Simulation summary

1. rhombohedral Au5Bi (space group R32): PBE+D3 average volume per atom 19.6 A^3/atom
2. face-centered cubic titanium: SevenNet-l3i5 (machine-learned potential) average volume per atom 17.3 A^3/atom; vs measured: Ti (P63/mmc): volume = 17.64 Å³/atom (diffraction)
3. GaBiO2Te (space group I4mm), on the lattice of ScBiO2Te: PBE (remark: doubtful) average distance from the Ga site to its 4 nearest neighbors 2.093 angstrom
4. rhombohedral Ag3AsO3 (space group R3c), (0001) biaxial strain, ε_∥ = +2%, ε_⊥ = 0: SevenNet-0 (machine-learned potential) total energy per atom referenced to zero strain 4.426 meV/atom, mean in-plane stress σ_∥ (positive = tensile) 2.289 GPa
5. Nb6CdIn (space group Pm-3): PBEsol average volume per atom 18.0 A^3/atom
6. tetragonal Sr2SmFe3O8 (space group P4/mmm): PBE+U heat of formation -2.57 eV/atom
7. Ga6PAs5 (space group P3m1), -2.4% biaxial strain in the (10-10) plane: PET-OMAD-S+D3(BJ) (machine-learned potential) average volume per atom 20.9 A^3/atom
8. monoclinic KNaH2S2 (space group Pm): r²SCAN static relative permittivity 10.9
9. trigonal ordered MoSe1.5Te0.5 (space group P3m1), -0.8% equibiaxial strain in (0001): rev-vdW-DF2 out-of-plane strain normal to (0001) 0.364 %
10. BaSrZrTiO6 (space group Pmmm): SevenNet-0 (machine-learned potential) average volume per atom 13.9 A^3/atom
11. NbZrTiO6 (space group P3m1): PBE heat of formation -2.84 eV/atom
12. hexagonal MoPtS4 (space group P-6m2): LDA (remark: doubtful: it includes the strain energy of another functional's geometry) heat of formation -0.47 eV/atom
13. HfZrO4 (space group P-4m2): GW (G0W0@LDA) calculated E_g^dir 6.204 eV
14. Nb3Rh (space group Pm-3n): PET-OMAD-S (machine-learned potential) average volume per atom 16.7 A^3/atom; vs measured: volume = 16.73 Å³/atom (diffraction)
15. orthorhombic HgPNI2 (space group Amm2), pressurized to 2 GPa: optB88-vdW average volume per atom 28.8 A^3/atom
16. hexagonal manganese diboride (space group P6/mmm): BLYP (remark: not the ground state) near-Fermi-level density of states (DOS, window half-width ≈ 0.2 eV) 0.370 states/eV per atom, mean Fermi speed 4.286 10⁵ m/s, near-E_F spin polarization 4.79 %, max. atomic spin moment m_s 1.884 Bohr magnetons; vs measured: ordered moment = 2.6 μB (for Mn, 77 K)